Simulation summary

In (Fm-3m) | GGA-PBE | bulk modulus: 35 GPa [expt.: In (fct, I4/mmm): bulk modulus = 41.1 GPa]
rhombohedral C2SiTa (R3m, #160) | PET-OMat-S (machine-learned potential) | bulk modulus: 193 GPa
tetragonal PbSiSn2 (P-4m2, #115) | PET-MAD-S 1.6 (machine-learned potential) | bulk modulus: 45 GPa
B1 indium(III) nitride | revPBE | bulk modulus: 152 GPa [expt.: bulk modulus = 170 GPa]
monoclinic AgMo3 (P2/m, #10) | PET-MAD-S 1.6 (machine-learned potential) | bulk modulus: 197 GPa
orthorhombic CoMgO2 (Pmn2_1, #31) | rigid-ion Morse (force field) (remark: not the ground state) | bulk modulus: 105 GPa
orthorhombic Si2VW (Pmmm, #47) | PET-MAD-S 1.6 (machine-learned potential) | bulk modulus: 197 GPa
Mg4Cd4S5Se3 (R3m) | PET-OMat-S (machine-learned potential) | bulk modulus: 50 GPa
monoclinic HgMn4O8 (C2/m, #12) | MACE-MPA-0 (machine-learned potential) (remark: doubtful) | bulk modulus: 51 GPa
trigonal As2Ga3N (P3m1, #156) | GGA-PBEsol | bulk modulus: 83 GPa
rhombohedral Al10CoMo (R-3, #148) | EAM (force field) (remark: doubtful: it relaxed to a cell whose proportions differ from the given one's by over 8%) | bulk modulus: 77 GPa
rhombohedral Al2GaLuO6 (R3, #146) | MACE-MPA-0 (machine-learned potential) | bulk modulus: 190 GPa
La3PbC (Pm-3m) | SCAN | bulk modulus: 64 GPa
hexagonal B2NP (P-6m2, #187) | GFN1-xTB (tight binding) (remark: doubtful: it relaxed to a cell whose proportions differ from the given one's by over 8%) | bulk modulus: 107 GPa
MgCo2O4 (Fd-3m), started as Fd-3m | MACE-MPA-0 (machine-learned potential) | bulk modulus: 150 GPa
PbTiN2 (R-3m) | PET-OMat-S (machine-learned potential) | bulk modulus: 148 GPa
HfMoN2 (P4/mmm), on the lattice of TiMoN2 | r2SCAN meta-GGA | bulk modulus: 466 GPa
cubic Cr2NiSe4 (Fd-3m, #227) | PET-OMat-S (machine-learned potential) | bulk modulus: 76 GPa
rhombohedral ordered Sn1.5Ge1.5P4 (R-3m, #166) | MACE-MPA-0 (machine-learned potential) | bulk modulus: 69 GPa
fcc magnesium metal | r2SCAN+D4 | bulk modulus: 39 GPa [expt.: Mg (hcp, P63/mmc): bulk modulus = 35.4 GPa (polycrystal)]
Janus SSeSn | PBE+D3(BJ) | bulk modulus: 35 GPa
cubic Al2Sr (Fd-3m, #227), using the BaAl2 cell parameters | PET-OMat-S (machine-learned potential) | bulk modulus: 31 GPa
monoclinic As2B2In2PSb (C2, #5) | PET-OMAD-S (machine-learned potential) | bulk modulus: 84 GPa
hexagonal GaLuO3 (P6_3cm, #185) | SevenNet-l3i5 (machine-learned potential) | bulk modulus: 170 GPa